Simulation summary

AlIn$_2$Sc$_3$ in P4/mmm by GGA-PBEsol => mean atomic volume 21 Å^3/atom
In$_6$CdZn$_2$Y$_3$ in C2/m, [010] axis strained uniaxially by -1% by SOGGA11 => mean atomic volume 24 Å^3/atom
AlHg$_3$La in I4mm by HSE06 => mean atomic volume 24 Å^3/atom
Zr$_3$Te$_2$ in I4/mmm by rVV10 => mean atomic volume 26 Å^3/atom
zinc-blende ZnSe by GGA-PBEsol => mean atomic volume 22 Å^3/atom; vs measured: volume = 22.55 Å³/atom (diffraction)
Nb4ZnGaC2 in P-6m2 by LDA => mean atomic volume 14 Å^3/atom
Zn$_4$Ca$_4$SiGe$_3$ in Imm2 by HSEsol => mean atomic volume 21 Å^3/atom
InZr$_2$ in P6$_3$/mmc by LDA => mean atomic volume 21 Å^3/atom
ZnSrBa in F$\bar{4}$3m by AM05 => mean atomic volume 41 Å^3/atom
AsSeCl in P3m1 by PBEsol+D3 => mean atomic volume 23 Å^3/atom
CuAuTa in P$\bar{6}$m2 by MACE-MPA-0 (machine-learned potential) => mean atomic volume 16 Å^3/atom
Ru$_2$WNbTa$_2$ in Cmmm, [001] axis strained uniaxially by -3% by HSE06 => mean atomic volume 16 Å^3/atom
NiCu$_2$Pt$_3$Nb$_6$ in C2/m by r²SCAN => mean atomic volume 15 Å^3/atom
FeSi in Pm$\bar{3}$m by SOGGA11 => mean atomic volume 11 Å^3/atom
MnNb$_2$ in I4/mcm by r²SCAN => mean atomic volume 16 Å^3/atom
AgRh4Ti5 in P4/mmm by GGA-PBEsol => mean atomic volume 15 Å^3/atom
AlAu$_5$Li in P4/mmm by r²SCAN => mean atomic volume 17 Å^3/atom
Al$_2$InBP$_4$ in R3m, at a pressure of 8 GPa by GFN1-xTB (tight binding) => mean atomic volume 19 Å^3/atom
IrCuK$_2$H$_6$ in P$\bar{3}$m1, ε$_{biax}$ = +1% in the (0001) plane by HSE06 => mean atomic volume 15 Å^3/atom
Zr$_2$Te in P6$_3$/mmc by HSE06 => mean atomic volume 24 Å^3/atom
NbTi$_3$N$_4$ in Pmm2 by GGA-PBEsol => mean atomic volume 10 Å^3/atom
NbTiSr$_2$O$_6$ in I4/m by PET-OMAD-S (machine-learned potential) => mean atomic volume 12 Å^3/atom
Co2ZrGe2 in I4/mmm, +1.6% biaxial strain in the (110) plane by LDA => mean atomic volume 14 Å^3/atom
RuCo2NiSi8 in P4/mmm, +2% biaxial strain in the (001) plane by GGA-PBEsol => mean atomic volume 13 Å^3/atom